First-principles data

Q: What does r2SCAN0 give for CsNbB2O6 (Pmn21)?
A: The lattice constant a is 7.534 Å, the lattice constant b is 3.974 Å and the lattice constant c is 9.720 Å.
When it is measured, a = 7.527, b = 3.988, c = 9.717 Å (diffraction, on the paper's own axes).

Task: estimate the PBE0 result for LuNiC2 (#38).
Answer: lattice constant a 3.470 Å, lattice constant b 4.445 Å and lattice constant c 5.948 Å
As measured, LuNiC2 (Amm2) has a = 3.451, b = 4.479, c = 5.986 Å (single crystal, 298 K, single-crystal XRD, on the paper's own axes).

Task: estimate the vdW-DF-cx result for InSb.
Answer: lattice constant a 6.535 Å
Measurements on it find a = 6.48 Å (300 K).

Task: estimate the DFT-HSE06 result for Ba3P3O10Cl (#29).
Answer: lattice constant a 14.341 Å and lattice constant b 5.623 Å
Experimentally, it has a = 14.277, b = 5.597, c = 14.159 Å (293 K, diffraction, on the paper's own axes).